First-principles data

Formula  Space group  experiment  Functional  Result
B2CS  I-42d, no. 122  -  DFT-PBEsol  stiffness matrix element C13 108.0 GPa; stiffness matrix element C33 477.9 GPa; stiffness matrix element C44 249.3 GPa; Poisson's ratio (Voigt–Reuss–Hill average) 0.130; polycrystalline longitudinal elastic wave velocity vl 12.79 km/s; S-wave velocity of the polycrystalline material 8.341 km/s
Mg3NSb  Pm-3m, no. 221  Mg3NSb (Pm-3m): smallest direct gap = 1.3 eV (film, 295 K, optical absorption onset)  DD-r²SCANH  theoretical bandgap energy 1.51 eV